Simulation summary

r²SCAN-L gives NaCl-type indium monotelluride (uniaxially strained by -2.4% along [111]) a mean atomic volume of 30.4 Å³/atom. Measurements on unstrained InTe (Fm-3m) find a volume of 29.22 Å³/atom (diffraction).